DFT results

ordered In0.5Al0.5P (P-4m2, tetragonal), at 1.5 GPa by GGA-PBEsol -> lowest zone-center optical phonon frequency (negative if imaginary) 57.79 cm-1
AlGa4YP6 (P3m1, trigonal) by LDA -> ΔHf -0.50 eV atom⁻¹
Al2Mn (P4/mmm, tetragonal) by GGA-PBEsol -> magnetization M 0.39 μB/atom
TaNbV3Al (R3m) by HSE -> computed band gap 0.00 eV
CuScS2 (P-421m, tetragonal) by GGA-PBEsol (remark: doubtful) -> ε(0) 22.7
molybdenum diphosphide (C2/m, monoclinic), biaxially strained by +3% in the (001) plane by r2SCAN+D3(BJ) -> electronic density of states near the Fermi level (within about 0.2 eV) 0.291 states/eV per atom, ΔE vs. the undeformed cell 27.23 meV per atom, average of the two in-plane principal stresses (tension taken as positive) 9.419 GPa
Cd3Mg3S5Se (P3m1, trigonal) by GGA-PBEsol (remark: doubtful) -> κL along the c axis at 300 K 4.494 W m⁻¹ K⁻¹
Au2BeBr4 (I-42m, tetragonal) by SCAN+rVV10 -> ΔHf -0.49 eV atom⁻¹
In2LaBa (P4/mmm, tetragonal) by GGA-PBEsol -> elastic stiffness coefficient c13 31.78 GPa, elastic stiffness coefficient c33 52.68 GPa, elastic stiffness coefficient c44 28.62 GPa, Poisson's ratio νH in the Hill approximation 0.286, longitudinal sound speed in the polycrystalline material 3.111 km/s, speed of sound (shear waves, polycrystal) 1.704 km/s
AuNb7 (P4/mmm, tetragonal), at 4 GPa by GFN1-xTB (tight binding) (remark: without LO-TO splitting) -> highest-frequency Γ mode without LO–TO splitting 224 cm-1
NaHClF (Pmn21, orthorhombic) by GGA-PBEsol (remark: doubtful: two programs disagree under PBEsol) -> max. Γ phonon freq. (computed cell) 2255 cm-1
Pb4SSe2Te (P4/mmm, tetragonal), biaxially strained by +1% in the (001) plane by r²SCAN -> computed band gap 0.46 eV
K2Rb3CsAs2 (P3m1, trigonal), [0001] axis strained uniaxially by -2% by r²SCAN -> ΔE vs. the undeformed cell 1.299 meV per atom, uniaxial stress (+ tensile, − compressive) -0.519 GPa
Ir6CoFe2 (P-31m, trigonal), biaxially strained by +4.5% in the (0001) plane by WC -> magnetization M 0.78 μB/atom
ordered HgS0.8Se0.2 (R3m, rhombohedral) by GGA-PBEsol -> cell volume per atom 26.0 Å3/atom
AlGa2Sb3 (Cm, monoclinic) by r²SCAN -> lattice parameter a 22.57 angstrom, unit-cell edge length b 4.352 angstrom, unit-cell parameter c 7.526 angstrom, ρ_calc 5.064 g/cm³, mean distance to the closest neighbouring atom 2.658 angstrom, conventional unit cell angle β 109.4 deg
Cu2ZnGeTe4 (I-4), -1.5% biaxial strain in the (001) plane by LDA -> lowest zone-center optical phonon frequency (negative if imaginary) 54.46 cm-1
HfSH2 (R3m) by vdW-DF-cx -> cell volume per atom 10.8 Å3/atom
ordered In0.2Ga0.8N (Imm2, orthorhombic) by PET-OMAD-S (machine-learned potential) -> Debye characteristic temperature from elastic data 527.9 K
GaAlNP (P3m1), -2.25% uniaxial strain along [11-20] by SOGGA11 -> cell volume per atom 15.0 Å3/atom
Al2GaInP4 (P3m1, trigonal) by SCAN+rVV10 -> cell volume per atom 21.5 Å3/atom
AuBa2P (Fm-3m, cubic), biaxially strained by -0.75% in the (111) plane by MACE-MPA-0 (machine-learned potential) -> cell volume per atom 31.1 Å3/atom
TiHf2N2 (R-3m, rhombohedral) by r²SCAN -> ab-plane electron-phonon resistivity at 300 K 71.60 μΩ cm, c-axis resistivity due to electron-phonon scattering at 300 K 37.86 μΩ cm, electron-phonon coupling strength λ 0.331, electron mean free path λ (300 K) 4.730 nm
FeSi (Pm-3m) by r²SCAN -> lattice parameter a 2.729 angstrom, ρ_calc 6.859 g/cm³, mean distance to the closest neighbouring atom 2.363 angstrom, mean nearest-neighbour (NN) distance of iron for a coordination number of 8 2.363 angstrom [expt.: FeSi (P213): density 6.18 g/cm³; FeSi (Pm-3m): a = 2.77 Å (film, X-ray diffraction)]